crystal; space group; case; measured; functional; result
NbBiO4; I-4m2; -; NbBiO4 (phase not stated): band gap 2.6 eV; DFT (r2SCAN); calculated band gap 1.27 eV
BaNa4O3; R-3m; -; -; r²SCAN+rVV10; heat of formation -1.74 eV/atom
rucklidgeite (Bi2PbTe4); -; -; -; r²SCAN+rVV10; volume 34.6 Å3/atom
Y2AsS; R-3m; -; -; DFT-PBEsol; "phonon-limited electrical resistivity at 300 K in the lowest-resistivity direction 15.73 uOhm cm; resistivity anisotropy ρ_max/ρ_min 1.17; electron-phonon resistivity at 77 K in the Ziman approximation 2.41 uOhm cm; temperature coefficient of resistivity (TCR) due to electron-phonon scattering at 300 K 0.37 % per K; Drude scattering time τ at 300 K 11.3 fs; Drude plasma frequency ωp from PBEsol 5.00 eV"
Nb2Zr; I4/mmm; -; -; DFT (r2SCAN); heat of formation 0.06 eV/atom
AuLuO2; R-3m; temperature: 300; -; Boltzmann equation in r²SCAN; "mean phonon thermal conductivity at 300 K calculated with the r2SCAN functional 7.6 W m-1 K-1; smallest principal value of the lattice thermal conductivity tensor at 300 K from the Boltzmann transport equation with r²SCAN 6.01 W m-1 K-1; highest-to-lowest directional ratio of lattice thermal conductivity κl at 300 K obtained by solving the BTE with r2SCAN force constants 1.40; average phonon linewidth-to-frequency ratio at 300 K from the Boltzmann transport equation with r2SCAN 3.6 %; ratio of coherence conductivity κc to total lattice thermal conductivity κL at 300 K (BTE with the r2SCAN functional) 2 %"
CuTe2I; P21/c; -; -; r²SCAN+rVV10; magnetic moment 0.00 μB per atom
NbTaN2Cl2; Pmmn; -; -; r²SCAN+rVV10; "photon-energy span of the optically clear window above the lowest-lying plasmon mode 0.62 eV; width of the photon-energy interval showing hyperbolic behaviour 2.45 eV; chroma 17; lightness L* 73; redness (a*) -7; CIE b* 16"
delafossite CuLaO2; -; -; volume 18.10 Å³/atom (diffraction); DFT (r2SCAN); volume 18.1 Å3/atom
PdZn2Br6; C2; -; -; hybrid DFT (HSE06); calculated smallest direct gap 2.61 eV
PtSe2; Fd-3m; temperature: 300; -; DFT (r2SCAN); "r2SCAN BTE 4ph share of heat-carrying phonon scattering at T = 300 K 5 %; Λ at κ_cum/κL = 0.5 (r2SCAN phonon BTE, 300 K) 376.6 nm; lattice thermal conductivity enhancement on isotopic purification at 300 K (r2SCAN) 3.0 %"
Sn6Y2Li; Cmmm; -; -; DFT (r2SCAN); "ρ 6.64 g/cm³; ΔE vs. competing phases 43 meV/atom; cohesive energy (E_coh) 3.72 eV/atom; N(EF) 0.26 per eV per atom"
LaInTe2; R-3m; -; -; r²SCAN+rVV10; heat of formation -1.22 eV/atom
Sn4KRb; Cm; -; -; DFT (r2SCAN); volume 35.4 Å3/atom
AlAgCl4; I-4; -; -; r²SCAN+rVV10; "ρ 2.88 g/cm³; cohesive energy (E_coh) 3.48 eV/atom"
In2ScP3S12; I-4; -; -; hybrid DFT (HSE06); calculated band gap 2.84 eV